| formula | symmetry | case | experimental value | method | remark | result |
|---|---|---|---|---|---|---|
| ZrTi$_3$Si$_8$ | C222 | uniaxial strain ε = +1% along [100] | - | DFT-PBEsol | - | density of states within about 0.4 eV of the Fermi level 0.346 states/eV per atom; energy relative to the unstrained cell 1.236 meV/atom; uniaxial stress, positive in tension 3.101 GPa |
| ReSSe | - | sheet | - | DFT-r2SCAN | - | work function 4.5 eV |
| PdAuPb$_8$ | C222 | - | - | revPBE | doubtful | density of states within about 0.2 eV of the Fermi level 0.553 states/eV per atom |
| HfZrSn$_2$Se$_8$ | - | 2D sheet, +2.4% uniaxial strain along the shortest lattice vector | - | optB88-vdW | - | energy relative to the unstrained cell 3.969 meV/atom; uniaxial stress, positive in tension 1.145 N/m |
| Ta$_2$O$_4$Se | C2/m | at a pressure of 6 GPa | - | DFT-PBEsol | - | lattice constant a 8.674 Å; lattice constant b 7.368 Å; lattice constant c 5.635 Å; density 5.939 g/cm³; mean distance to the nearest neighbour 1.960 Å; mean distance from the Se site to its 2 nearest neighbours 2.487 Å |
| Mn$_2$Rh$_3$Ni$_3$ | P$\bar{4}$m2 | - | - | MACE-MPA-0 (machine-learned potential) | - | formation energy -0.1 eV per atom |
| GeSb2Se4 | - | sheet, -1.5% biaxial strain in its plane | - | rev-vdW-DF2 | doubtful | electron affinity 5.5 eV |
| Li$_3$Fe$_3$NiO$_8$ | R$\bar{3}$m | - | - | DFT-r2SCAN | - | lattice constant a 5.830 Å; lattice constant c 14.38 Å; density 4.412 g/cm³; mean distance to the nearest neighbour 1.976 Å |
| Sn2PtS5Se | Cm | - | - | SevenNet-0+D3(BJ) (machine-learned potential) | without LO-TO splitting | highest zone-center phonon 303 cm⁻¹ |
| MnWCoNi | Fmmm | -1.5% biaxial strain in the (001) plane | - | vdW-DF-cx | doubtful: it includes the strain energy of another functional's geometry | energy relative to the unstrained cell 26.54 meV/atom |
| diruthenium phosphide | Fm$\bar{3}$m | - | Ru2P (Pnma): volume 13.09 Å³/atom (diffraction) | DFT-PBE | - | volume 14 Å³ per atom |
| Fe$_2$CoPd | Cmcm | - | - | DFT-PBE | doubtful: it includes the strain energy of another functional's geometry | formation energy 0.0 eV per atom |
| Cs$_2$LuAgI$_6$ | Fm$\bar{3}$m | applied [110]–[001] shear of +0.75% | - | DFT-PBE | - | calculated smallest direct gap 2.265 eV |
| Cd$_2$SSe | P3m1 | (0001) plane strained biaxially by -1.5% | - | MACE-MPA-0 (machine-learned potential) | - | lowest optical phonon at the zone centre (negative if imaginary) 36.20 cm⁻¹ |
| YAgGe | P$\bar{6}$2m | uniaxial strain ε = -3% along [11$\bar{2}$0] | - | SCAN | doubtful: the k-mesh, or the interpolation on it, may be too coarse | density of states within about 0.2 eV of the Fermi level 0.122 states/eV per atom |
| B1 silicon carbide | - | - | - | GFN1-xTB (tight binding) | - | energy relative to the P63mc structure 828.0 meV/atom |
| CsBiSeTe | Pmm2 | - | - | HSEsol | - | calculated band gap 0.4 eV |
| HfZrCN | P3m1 | - | - | DFT-PBE | - | volume 12 Å³ per atom |
| Be4TeO7 | F-43m | -1.5% biaxial strain in the (111) plane, other dimensions held | - | DFT-PBE | - | calculated smallest direct gap 1.355 eV |
| MnBi$_2$Se$_2$Te$_2$ | R3m | (0001) plane strained biaxially by -1% | - | DFT-PBE | - | magnetic moment 0.7 μB per atom |
| HgZnSeTe | R3m | uniaxial strain ε = +2% along [11$\bar{2}$0] | - | vdW-DF-cx | - | calculated band gap 0.0 eV |
| InGa$_4$P$_2$Sb$_3$ | R3m | (0001) plane strained biaxially by +1.5% | - | DFT-PBEsol | - | volume 27 Å³ per atom |
| InGaAl2N4 | Pmm2 | - | - | SCAN | - | calculated band gap 1.5 eV |
| lautite (CuAsS) | Pnma | (001) plane strained biaxially by +2.25% | - | vdW-DF-cx | - | density of states within about 0.4 eV of the Fermi level 0.098 states/eV per atom |
| tetragonal zirconia | - | ε = +3.6% along [110], all other strain components zero | unstrained ZrO2 (tetragonal, P42/nmc): band gap 5.8 eV | DFT-HSE06 | - | calculated band gap 5.3 eV |
| W$_2$PtNi | Pmmm | - | - | DFT-PBE | - | bulk modulus 276 GPa |
| Ba$_2$SnTiO$_6$ | P4/mmm | - | - | DFT-PBEsol | - | lattice constant a 5.732 Å; lattice constant c 4.073 Å; density 6.667 g/cm³; mean distance to the nearest neighbour 2.169 Å; shortest distance from Sn to its first shell of neighbours 2.037 Å; longest distance from Sn to its first shell of neighbours 2.082 Å |
| Al$_2$AsSb | R3m | - | - | DFT-r2SCAN | - | elastic constant C33 131.1 GPa; elastic constant C44 32.89 GPa; Poisson's ratio (Hill average) 0.255; Vickers hardness (empirical estimate) 5.648 GPa; longitudinal speed of sound in a polycrystal 5.340 km/s; transverse speed of sound in a polycrystal 3.064 km/s |
| Na2CdGe | F-43m | - | - | r2SCAN+SOC | - | bulk modulus 36 GPa |
| MgAgAs-type LuAuSn | - | at a pressure of 1 GPa | - | MACE-MPA-0 (machine-learned potential) | without LO-TO splitting | highest zone-center phonon 143 cm⁻¹ |
| spinel zinc gallate | Fd$\bar{3}$m | - | - | DFT-PBE | - | hole mass (harmonic mean over directions) 1.587 m_e |
| MoSTe | P3m1 | (0001) plane strained biaxially by -2% | - | rVV10 | - | strain normal to the (0001) plane 1.137 % |